{"formula": "YFe₂GeSi", "sg": "I4mm", "case": "+1.5% biaxial strain in the (001) plane, other dimensions held", "xc": "DFT (r2SCAN)", "remark": "doubtful: it relaxed to a cell whose proportions differ from the given one's by over 8%", "net magnetization [μB/atom]": 1.03}
{"formula": "GaTaO₄", "sg": "Cmmm", "xc": "hybrid DFT (HSE06)", "calculated band gap E_g [eV]": 3.70, "observed": "GaTaO4 (P2/c): band gap = 4.61 eV (powder, diffuse reflectance)"}
{"formula": "MoFe₂Rh", "sg": "I4/mmm", "xc": "DFT (PBEsol)", "ΔH_f [eV/atom]": 0.02}
{"formula": "Mg₄CdZnS₆", "sg": "P2/m", "xc": "DFT (r2SCAN)", "electron effective mass m* [mₑ]": 0.33}